Calculated properties

Calculations on a Mn-for-Ni substitution in NiZnAl₄ [I422, tetragonal] (1 out of 4) with DFT-PBEsol yield a ΔE_sub of 1.03 eV.
With DFT-PBEsol, we obtain for a (001) slab of NaCl-type SnSe (d_slab = 9.1 Å) an EA of 3.98 eV. In the lab, SnSe (orthorhombic (GeS-type, Pnma)) shows an electron affinity of 4.03 eV ((100) face, photoemission plus optical absorption).